Simulation summary

compound; space group; system; method; remark; result; experimental value
orthorhombic MoPt2; Immm; -; r²SCAN; -; calculated energy gap 0.0 eV; -
hexagonal MnNiGa; P63/mmc; -; r²SCAN+DMFT at 600 K with a fixed double counting, paramagnetic, with an assumed rate for phonons; -; "DMFT resistivity at 600 K 140 μΩ·cm; DMFT thermopower in the paramagnetic state at 600 K 22 uV/K"; -
ScInTe2; R-3m; (10-17) surface; r²SCAN; -; surface energy 0.3 J/m²; -
V2AlC MAX phase; -; -; r²SCAN; -; bulk modulus 186 GPa; bulk modulus = 201 GPa (powder, synchrotron X-ray diffraction in diamond-anvil cell)
kaolinite (Al2Si2O5(OH)4); -; -; r²SCAN+D4; -; net spin moment 0.0 μB per atom; -
tetragonal In2SbP; I-42d; -; HSE06; -; calculated energy gap 0.8 eV; -
orthorhombic PbIn2Te4 (010) surface; Cccm; -; r²SCAN+rVV10; -; surface energy 0.3 J/m²; -
orthorhombic Y4CoGa3; Pmm2; -; r²SCAN, from the Fermi surface; -; average Drude plasma frequency 2.62 eV; -
tetragonal Zr3In (211) surface; P4/mmm; -; r²SCAN+rVV10; -; surface energy 1.9 J/m²; -
tetragonal Mg2HgZnS4; I-42m; temperature: 300, mass of: Hg, mass: 24.3; Boltzmann equation in r²SCAN+rVV10, with Hg's mass set to 24.3; -; "wave-like tunneling fraction of the lattice thermal conductivity at room temperature from the Boltzmann transport equation in r2SCAN with the mass of one element altered 2.89 %; r2SCAN BTE 4ph share of heat-carrying phonon scattering at room temperature with mass substitution on one element 20.6 %; κ-weighted median phonon MFP at room temperature with mass substitution on one element (Boltzmann transport, r2SCAN meta-GGA) 57.2 nm; lattice thermal conductivity along the a axis at room temperature from the Boltzmann transport equation in r2SCAN with the atomic mass of one element changed 8.02 W/(m·K); κ_l,b (300 K, BTE, r2SCAN, mass substitution on one element) 8.02 W/(m·K); r²SCAN Boltzmann transport lattice thermal conductivity κ_lat along c at room temperature with an artificial mass for one element 6.91 W/(m·K)"; -
cubic Zr4Fe2N; Fd-3m; -; r²SCAN; -; bulk modulus 135 GPa; -
tetragonal AgGaSnS4 (001) surface; I-4; -; r²SCAN+rVV10; -; surface energy 0.4 J/m²; -
monoclinic SnC2O4; C2/c; -; r²SCAN+rVV10; -; mean atomic volume 13 Å³/atom; -
hexagonal Mg2RhGe; P63/mmc; -; r²SCAN+rVV10; -; formation energy -0.5 eV per atom; -
triclinic V4O5F7; P1; -; HSE06; without scattering by spins; "κ_L along a at room temperature (HSE06, BTE) 4.53 W/(m·K); lattice contribution to the thermal conductivity along b at room temperature (Boltzmann transport, HSE06 hybrid functional) 4.81 W/(m·K); lattice part of the thermal conductivity parallel to c at room temperature (Boltzmann transport theory, HSE06 hybrid DFT) 3.62 W/(m·K); direction-averaged LTC in the isotopically pure limit at room temperature (phonon BTE at the HSE06 level) 4.40 W/(m·K); phonon thermal conductivity in the direction of highest conductivity at room temperature from HSE06 Boltzmann transport calculations 5.25 W/(m·K)"; -
monoclinic DyCl3; C2/m; -; r²SCAN; -; mean atomic volume 32 Å³/atom; DyCl3 (Cmcm): volume = 23.97 Å³/atom (diffraction)